Calculated properties

## rhombohedral elemental bismuth
PW91 results
remark: doubtful
DOS within ~0.4 eV of EF: 0.164 states/eV per atom

## Hf2Ni3Si4 (Cmce, #64), +1% biaxial strain in the (001) plane
r2SCAN meta-GGA results
calculated energy gap: 0.0 eV

## ScInO3 (R3c), +1.5% biaxial strain in the (10-10) plane
TPSS results
mh* (harmonic average over directions): 1.784 m_e

## Sn8C7Ge (P3m1, #156), -0.8% biaxial strain in the (0001) plane
rev-vdW-DF2 results
DOS within ~0.4 eV of EF: 0.157 states/eV per atom
mean in-plane stress σ∥ (positive = tensile): -1.544 GPa

## CoBr2 (cobaltous bromide), 2D sheet
MS2 results
largest on-site spin moment: 2.486 μB

## InB5P6 (Amm2, #38)
PBE+D3(BJ) results
E_form: 0.3 eV per atom

## SnSi4Ge5 (I-4, #82), -1.6% uniaxial strain along [001]
r2SCAN meta-GGA results
volume: 22 A^3/atom

## Al2Nb (P6/mmm, #191), on the lattice of Al2Mo
DFT (PBEsol) results
remark: without LO-TO splitting
ω_max(Γ): 424 1/cm

## RuCo3Si8 (C2/m, #12)
AM05 results
calculated energy gap: 0.0 eV

## AsSb3Se3Te3 (Cm, #8), at 6 GPa
PBE+D3(BJ) results
maximum first-shell bond length around arsenic: 2.675 Å
volume strain εV: -12.96 %

## Ti3ZrNb2N6 (P3m1, #156), at 8 GPa
r2SCAN meta-GGA results
lattice constant a: 3.043 Å
c-axis lattice parameter: 15.10 Å
crystallographic density Dx: 6.921 g/cm³
mean distance to the closest neighbouring atom: 2.138 Å
smallest first-neighbour distance of titanium: 2.097 Å
maximum first-shell bond length around titanium: 2.139 Å

## shandite (Ni3Pb2S2), -2% biaxial strain in the (0001) plane
r2SCAN meta-GGA results
strain energy: 5.146 meV atom⁻¹
mean in-plane stress σ∥ (positive = tensile): -2.146 GPa

## WPdGe (P-62m, #189)
DFT-LDA results
DOS within ~0.2 eV of EF: 0.663 states/eV per atom

## ZrN (zirconium(III) nitride) (P63/mmc, #194), -4.5% biaxial strain in the (0001) plane
WC results
volume: 11 A^3/atom
observed: unstrained ZrN (Fm-3m): volume = 11.99 Å³/atom (diffraction)

## tetragonal BaNi2As2, +1.2% uniaxial strain along [110]
MACE-MPA-0 (machine-learned potential) results
strain energy: 0.365 meV atom⁻¹
uniaxial stress σ (positive in tension): 0.485 GPa

## NaH (sodium hydride) (Fm-3m, #225)
DFT-LDA results
mean high-frequency relative permittivity: 3.341

## Pd2SeTe, 2D sheet
optB88-vdW results
remark: doubtful
work function Φ: 5.5 eV

## vacancy-ordered double perovskite potassium hexabromostannate(IV) (Fm-3m, #225)
AM05 results
calculated Eg^dir: 1.191 eV

## YPb3 (Pm-3m, #221)
r2SCAN+rVV10 results
E_form: -0.4 eV per atom
observed: formation enthalpy = -112.1 kJ/mol, or -0.2905 eV/atom (direct isoperibol calorimetry)

## NbSbO5 (Cc, #9)
DFT (PBE) results
E_form: -2.0 eV per atom

## K2TaNbO6 (P4/mmm, #123), +1.5% shear strain between [110] and [001]
HSE06@PBE results
calculated energy gap: 3.5 eV
observed: unstrained KTa0.5Nb0.5O3 (alloy): band gap = 3.6 eV

## BiFeO2S (P4mm)
DFT (PBE) results
magnetic moment per atom: 0.0 μB/atom

## high-temperature cubic Ni3Sn
DFT (PBE) results
volume: 13 A^3/atom
observed: volume = 13.37 Å³/atom (diffraction)

## KSbSTe (Pmm2, #25)
PET-OMat-S (machine-learned potential) results
remark: doubtful: it includes the strain energy of another functional's geometry
E_form: -0.4 eV per atom

## Hf2TiC2N (P-3m1, #164)
DFT (PBEsol) results
volume: 11 A^3/atom

## Cu (copper) (Fm-3m, #225)
SCAN results
elastic constant C44: 88.08 GPa
νH: 0.334
speed of sound (longitudinal, polycrystalline): 5.194 km/s
S-wave velocity of the polycrystalline material: 2.593 km/s
Debye temperature (elastic): 386.3 K
observed: C44 = 75.4 GPa (single crystal, 298 K, adiabatic), Poisson's ratio = 0.35 (298 K), longitudinal speed of sound = 5010 m/s (298 K, rolled), transverse speed of sound = 2.27 km/s (298 K), Debye temperature = 310 K (fcc, X-ray diffraction)

## GaB2AsSb2 (P3m1, #156)
AM05 results
DOS within ~0.2 eV of EF: 0.169 states/eV per atom

## Ta4NiSi (P4/mcc, #124)
DFT (PBE) results
volume: 16 A^3/atom

## La2PbSnO6 (R-3, #148)
SevenNet-0 (machine-learned potential) results
lowest optical phonon frequency at Γ (imaginary shown as negative): 73.78 1/cm

## MgFe2O4 (magnesium ferrite) (I41/amd, #141)
PET-OMat-S (machine-learned potential) results
remark: doubtful
volume: 11 A^3/atom
observed: MgFe2O4 (P4122): volume = 9.98 Å³/atom (diffraction)

## Mg4ZnO5 (C2/m, #12)
MACE-MPA-0 (machine-learned potential) results
E_form: -2.6 eV per atom

## Ga2SbBr (R-3m, #166)
PET-MAD-S 1.6 (machine-learned potential) results
E_form: -0.2 eV per atom